Task: estimate the r2SCAN result for Rb2SnO2 (P212121).
Answer: shear modulus 14 GPa and Young's modulus 35 GPa

Task: estimate the PBEsol result for Ti6Si2B (No. 189).
Answer: phonon-limited resistivity at 300 K along the best direction 13.78 μΩ cm, ratio of the highest to the lowest resistivity by direction 4.88, phonon-limited resistivity at 77 K by Ziman's formula 2.56 μΩ cm, rise of the phonon-limited resistivity with temperature at 300 K 0.410 % per K, Drude lifetime of the electrons at 300 K 19.8 fs and plasma energy in PBEsol 2.90 eV

Q: What does r2SCAN give for NaZn2GaTe4 (No. 82)?
A: The energy of formation is -0.58 eV per atom.

Q: What does HSE06 give for In3AlSb4 (No. 215)?
A: The calculated band gap is 0.84 eV.

Task: estimate the PBEsol result for CdSnSb2 (No. 122) (wavelength: 555, thickness: 200).
Answer: share of sunlight that a flat surface absorbs 55 %, transmittance of daylight through a film 200 nm thick 0.00 %, width of the hyperbolic range of photon energy 0.00 eV and contrast of the reflectance between polarisations at 555 nm 0 points

Task: estimate the r2SCAN+rVV10 result for the (11-20) surface plane of cesium auride oxide (No. 194).
Answer: surface energy 0.23 J/m²

Q: What does r2SCAN give for Mg2NbN3 (C2/c)?
A: The density is 4.88 g/cm³, the energy above competing phases is 17 meV/atom and the cohesive energy is 5.26 eV/atom.

Task: estimate the r2SCAN+rVV10 result for the (0 1 1) surface plane of PbTe3 (No. 11).
Answer: surface energy 0.28 J/m²

Task: estimate the PBEsol result for the (0001) surface plane of Pm3Er (No. 194).
Answer: surface energy 1.00 J/m²

Q: What does Boltzmann equation in r2SCAN, with Ba's mass set to 40 give for BaY2PdO5 (P4/mbm) (temperature: 300, mass of: Ba, mass: 40.0)?
A: The mean lattice thermal conductivity at 300 K by the Boltzmann equation in r2SCAN, with one element's mass changed is 3.71 W/(m K), the lattice thermal conductivity in its best direction at 300 K by the Boltzmann equation in r2SCAN, with one element's mass changed is 4.79 W/(m K), the lattice thermal conductivity in its worst direction at 300 K by the Boltzmann equation in r2SCAN, with one element's mass changed is 3.17 W/(m K), the ratio of the best direction's lattice thermal conductivity to the worst's at 300 K by the Boltzmann equation in r2SCAN, with one element's mass changed is 1.51, the mean lattice thermal conductivity with one isotope of each element at 300 K by the Boltzmann equation in r2SCAN, with one element's mass changed is 3.73 W/(m K) and the mean width of the phonons, as a share of their frequency, at 300 K by the Boltzmann equation in r2SCAN, with one element's mass changed is 3.08 %.

Q: What does r2SCAN+rVV10 give for MgCd4Te5 (No. 82)?
A: The density is 5.37 g/cm³, the energy above competing phases is 1 meV/atom and the cohesive energy is 2.57 eV/atom.

Task: estimate the r2SCAN result for TlNbO4 (No. 13).
Answer: density 7.80 g/cm³, energy above competing phases -28 meV/atom and cohesive energy 5.35 eV/atom

Q: What does r2SCAN+rVV10 give for K2TeS2 (No. 36)?
A: The calculated band gap is 1.24 eV.

Task: estimate the r2SCAN result for cyanogen (No. 61).
Answer: net moment 0.00 μB per atom

Q: What does r2SCAN give for orthorhombic strontium zirconate (No. 62)?
A: The electronic permittivity is 4.25, the lowest optical vibration at Γ is 95 cm⁻¹, the highest vibration at Γ, with the longitudinal shift is 787 cm⁻¹ and the mean frequency of the polar vibrations is 164 cm⁻¹.

Q: What does strained cells' levels (r2SCAN, without spin-orbit coupling) give for InTeS (No. 14)?
A: The electrons' deformation potential is 4.1 eV.

Q: What does BSE on r2SCAN give for YAB (YAl3(BO3)4) (R32) (element: O, site: O2)?
A: The depth of the O K edge's first peak under the conduction band by the Bethe-Salpeter equation is 2.0 eV and the linear dichroism of the O K edge is 2.49 Mb.

Q: What does HSE06 give for KBaGdWO6 (F-43m)?
A: The calculated band gap is 3.87 eV.

Q: What does r2SCAN give for the (1 0 5) surface plane of BaNi2P2 (No. 139) (without spin polarization)?
A: The surface energy is 0.78 J/m².

Q: What does HSE06 give for phenakite (beryllium silicate)?
A: The calculated band gap is 7.89 eV.
In experiments on it, the band gap is 8.5 eV (single crystal, 300 K, estimate from VUV reflection and luminescence excitation spectra).

Q: What does r2SCAN give for Sc2Si3 (No. 43)?
A: The shear modulus is 55 GPa and the Young's modulus is 141 GPa.

Task: estimate the r2SCAN+rVV10 result for Bi2Ga2Se5 (No. 164).
Answer: transmittance of daylight through a film 10 nm thick 15 %, plasmonic quality −ε1/ε2 at 1550 nm 0.00, reflectance at 1550 nm 45 % and contrast of the reflectance between polarisations at 1550 nm 0 points

Q: What does r2SCAN, harmonic give for FeCuAl (No. 129)?
A: The lowest optical phonon at Γ (negative if imaginary) by r2SCAN is 134 cm⁻¹, the highest phonon at Γ without the LO shift by r2SCAN is 315 cm⁻¹, the lowest phonon among the waves that double the cell (negative if imaginary) by r2SCAN is 46 cm⁻¹, the most imaginary phonon (negative, or 0 if there is none) by r2SCAN is 0 cm⁻¹, the top of the phonon spectrum by r2SCAN is 349 cm⁻¹ and the mean phonon frequency by r2SCAN is 215 cm⁻¹.

Q: What does HSE06, on the structure from r2SCAN+rVV10, of the electrons alone, at long wavelengths give for ZnAlSbTe (No. 160)?
A: The birefringence in HSE06 is 0.017 and the refractive index in HSE06 is 2.940.